PBEsol gives Nb2SbO7F in No. 65 (-3% biaxial strain in the (001) plane) a theoretical bandgap of 1.86 eV.

vdW-DF gives Mg2MoO5 in No. 63 (at 15 GPa) a theoretical bandgap of 1.64 eV.

LDA gives Cs2Se5 in C2/m a theoretical bandgap of 0.67 eV.

HSE06 predicts that Cs2NaCrI6 in P-3m1 has a theoretical bandgap of 1.95 eV.

HSE06 predicts that Ru6Al5Ga3 in No. 6 (on the lattice of Co6Al5Ga3) has a theoretical bandgap of 0.00 eV.

r²SCAN+D3(BJ) predicts that CsKLaBiS4 in P2/m has a theoretical bandgap of 2.34 eV.

HISS gives CdZn4Se3Te2 in No. 8 a theoretical bandgap of 2.07 eV.

HSE06 predicts that Ga4AlAsP4 in No. 44 has a theoretical bandgap of 2.19 eV.

HSE06 predicts that K2SrPbI6 in No. 225 has a theoretical bandgap of 3.92 eV.

optB88-vdW predicts that Ag2B2S3Se in No. 1 (P1 order with 40% unlike pairs) (remark: doubtful: a label or description may not fit the structure that was computed) has a theoretical bandgap of 2.03 eV.

HSEsol+SOC gives La2Li2HfZrPt4 in No. 21 a theoretical bandgap of 0.00 eV.

vdW-DF2 gives ZrIrSi in No. 62 a theoretical bandgap of 0.00 eV. In the lab, it shows a band gap of 0 eV (a metal, no gap).

HSE06 gives VSiC2 in No. 156 (-1% uniaxial strain along [11-20]) a theoretical bandgap of 0.00 eV.

DD-r²SCANH gives C10H2Br2O2S2 in No. 15 a theoretical bandgap of 2.34 eV.

r²SCAN gives Hg3Cu7 in No. 12 a theoretical bandgap of 0.00 eV.

PBEsol gives Cs2PbHgCl6 in No. 225 (-2.4% uniaxial strain along [111]) a theoretical bandgap of 1.16 eV.